Simulation summary

ordered Zn₀.₂Cd₀.₈S₀.₄Te₀.₆ (Cm)
functional: HSE06
lattice constant a: 7.595 Å
lattice constant b: 4.387 Å
lattice constant c: 18.14 Å
density: 5.338 g/cm³
mean distance to the nearest neighbour: 2.604 Å
mean distance from Zn to its nearest neighbour: 2.344 Å

Si₇C (I4̄2m), B-on-C substitution (BC), 1 in 8
functional: r2SCAN
lattice constant a: 5.183 Å
lattice constant c: 10.29 Å
mean distance from the doped site to its 4 nearest neighbours: 2.017 Å
change in volume per atom: 0.612 %

Heusler HfPd₂Sn (Fm3̄m)
functional: r2SCAN
lattice constant a: 6.560 Å
density: 12.00 g/cm³
mean distance to the nearest neighbour: 2.840 Å
shortest distance between two atoms: 2.840 Å
experiment: a = 6.527 Å (cubic MnCu2Al-type full Heusler, 300 K, powder XRD)

Mg₂Pt₃Pd₈ (P1̄)
functional: r2SCAN
lattice constant a: 4.775 Å
lattice constant b: 6.240 Å
lattice constant c: 7.316 Å
density: 12.55 g/cm³
mean distance to the nearest neighbour: 2.750 Å
shortest distance between two atoms: 2.738 Å

K2PbSeTe (P-1), Ge substituting for Pb, 1 in 6
functional: HSE06
lattice constant a: 9.386 Å
lattice constant b: 4.538 Å
lattice constant c: 9.864 Å
mean distance from the doped site to its nearest neighbour: 2.407 Å
change in volume per atom: -2.054 %

ordered Mg₀.₂₅Cd₀.₂₅Zn₀.₅S (I4̄2m)
functional: r2SCAN
lattice constant a: 5.551 Å
lattice constant c: 11.26 Å

BaInAuGe₂ (I4mm)
functional: r2SCAN
lattice constant a: 4.797 Å
lattice constant c: 10.72 Å

Ti₈GaC₄ (C2/m), Ta-on-Ti substitution (TaTi) (site 2 of 2), 1 in 16
functional: r2SCAN
lattice constant a: 14.96 Å
lattice constant b: 3.110 Å
lattice constant c: 10.54 Å
mean distance from the doped site to its 3 nearest neighbours: 2.138 Å
change in volume per atom: 0.102 %

RuRhZnSn (F4̄3m)
functional: r2SCAN
lattice constant a: 6.195 Å

Li₂TlSbBr₆ (R3̄), I-on-Br substitution (IBr), 1 in 18
functional: r2SCAN
lattice constant a: 6.967 Å
lattice constant c: 23.83 Å
mean distance from the doped site to its 3 nearest neighbours: 3.058 Å
change in volume per atom: 1.079 %

sanmartinite (zinc tungstate)
functional: r2SCAN
lattice constant a: 4.674 Å
lattice constant b: 5.725 Å
lattice constant c: 4.913 Å
β of the conventional cell: 90.58 °
experiment: a = 4.698, b = 5.722, c = 4.928 Å (powder XRD, on the paper's own axes)

cubic copper(I) nitride
functional: r2SCAN
lattice constant a: 3.789 Å
experiment: a = 3.807 Å (ReO3 type)

ordered Sn₀.₃₇₅Ge₀.₀₆₂₅Si₀.₅₆₂₅ (Cm), B-on-Si substitution (BSi) (site 8 of 9), 1 in 27
functional: r2SCAN
lattice constant a: 7.127 Å
lattice constant b: 4.116 Å
lattice constant c: 27.40 Å
mean distance from the doped site to its 4 nearest neighbours: 2.178 Å
change in volume per atom: -1.823 %

K₃TeH (Pm3̄m), S-on-Te substitution (STe), 1 in 8
functional: r2SCAN
lattice constant a: 5.303 Å
mean distance from the doped site to its 12 nearest neighbours: 3.666 Å
change in volume per atom: -1.961 %

V2Ru3Zn (P4/mmm), Au substituting for Ru (next to 6 Ru and 8 V), 1 in 12
functional: r2SCAN
lattice constant a: 3.014 Å
lattice constant c: 8.941 Å
mean distance from the doped site to its 14 nearest neighbours: 2.806 Å
change in volume per atom: 1.252 %

ordered CaIrGa₀.₅Al₀.₅ (C2/c), Ru-on-Ir substitution (RuIr), 1 in 8
functional: r2SCAN
lattice constant a: 8.360 Å
lattice constant b: 13.89 Å
lattice constant c: 5.912 Å
mean distance from the doped site to its 4 nearest neighbours: 2.490 Å
change in volume per atom: -0.128 %